When FeO [#131] is calculated with PBEsol (remark: not the ground state), the net spin moment is 1.08 μB per atom.

When Ge7SSe3Te3 [Cm] is calculated with r2SCAN, the average electron effective mass is 0.18 m0.

When Na2Ca6BiSbO12 [R-3] is calculated with PBE, the average electron effective mass is 0.58 m0.

We ran mBJ on GaAlO₃ [#8] (-2% biaxial strain in the (001) plane) and found that its hole effective mass (harmonic mean over directions) is 3.422 m0.

When a sheet of GeI2 is calculated with CHGNet 0.3.0 (machine-learned potential) (remark: without LO-TO splitting), the highest phonon wavenumber at q = 0 (without LO–TO splitting) is 107 cm-1.

We ran LDA on ScBSb2 [Pmma] and found that its formation enthalpy is 0.23 eV atom⁻¹.

We ran rev-vdW-DF2 on La₂RuAlO₆ [#123] (at 3 GPa) and found that its net spin moment is 0.03 μB per atom.

We ran LDA on ordered W₀.₃₇₅Mo₀.₆₂₅N [#25] (Pmm2 order with 44% unlike pairs) and found that its formation enthalpy is -0.73 eV atom⁻¹.

When Fe₂InO₄ [#166] (-3% biaxial strain in the (0001) plane) is calculated with PBEsol, the net spin moment is 1.26 μB per atom.

When ScVC2 [R-3m] is calculated with PET-MAD-S 1.6 (machine-learned potential), the lowest q = 0 optical phonon frequency ν_opt (minus sign if imaginary) is 130.8 cm-1.

When Zn2SSe [P3m1] (+1% biaxial strain in the (0001) plane) is calculated with PBE+U, the hole effective mass (harmonic mean over directions) is 0.359 m0, the energy difference ΔE with respect to the unstrained lattice is 1.687 meV/atom and the direction-averaged in-plane stress σ_ip (positive for tension) is 1.260 GPa.

We ran PBEsol on Sr₃HfTiO₇ [#107] (+2% biaxial strain in the (110) plane, other dimensions held) and found that its hole effective mass (harmonic mean over directions) is 1.439 m0, its energy difference ΔE with respect to the unstrained lattice is 10.63 meV/atom and its direction-averaged in-plane stress σ_ip (positive for tension) is 6.237 GPa.

As measured, Ga2AlN3 (alloy, P63mc) has a band gap of 4.09 eV (film, photoluminescence peak). We ran GW (G0W0 from PBE) on Ga₂AlN₃ [#71] and found that its calculated band gap E_g is 2.46 eV.

When MnCuHg₂ [#123] is calculated with LDA, the density of states within about 0.2 eV of the Fermi energy is 0.635 states/eV per atom, the spin polarization near the Fermi level is -46.92 % and the highest spin magnetic moment among all atomic sites is 3.381 Bohr magnetons.

We ran SevenNet-l3i5+D3(BJ) (machine-learned potential) on LiCd₅O₃F₅ [#160] and found that its Hill-averaged shear modulus G_H is 19.29 GPa, its Hill Young's modulus E_H is 52.97 GPa, its stiffness matrix element C11 is 101.5 GPa, its stiffness matrix element C12 is 62.62 GPa, its stiffness matrix element C13 is 51.87 GPa and its stiffness matrix element C33 is 92.76 GPa.

We ran PBEsol on SrAgSH [#129] (remark: doubtful) and found that its hole effective mass (harmonic mean over directions) is 0.934 m0.

When Fe₂Pt₂PdNi [#8] is calculated with PET-OMat-S (machine-learned potential), the volume is 13.0 Å^3/atom.

When Na₄Ca₂CS₂ [#123] is calculated with PBE, the lowest q = 0 optical phonon frequency ν_opt (minus sign if imaginary) is -147.7 cm-1.

We ran mBJ on Sr₂MgWO₆ [#87] (remark: doubtful) and found that its hole effective mass (harmonic mean over directions) is 2.224 m0.

When unstrained GaN (P63mc) is measured, the volume is 11.52 Å³/atom (diffraction). When GaN (+2% biaxial strain in the (0001) plane) is calculated with PET-OMat-S (machine-learned potential), the volume is 12.1 Å^3/atom.

When 2H-SiC (started as wurtzite) is calculated with GFN1-xTB (tight binding), the relative energy E_rel (reference: P3m1 structure) is -638.6 meV/atom.

We ran r2SCAN on CoMn [#221] and found that its volume is 11.5 Å^3/atom.

We ran PBEsol on ZrGeSi₂O₈ [#156] and found that its volume is 20.8 Å^3/atom.

In the lab, GeSe (Pnma) shows a formation enthalpy of -50.3 kJ/mol, or -0.261 eV/atom (298.15 K, fluorine combustion calorimetry). When GeSe [#186] is calculated with rev-vdW-DF2, the formation enthalpy is -0.10 eV atom⁻¹.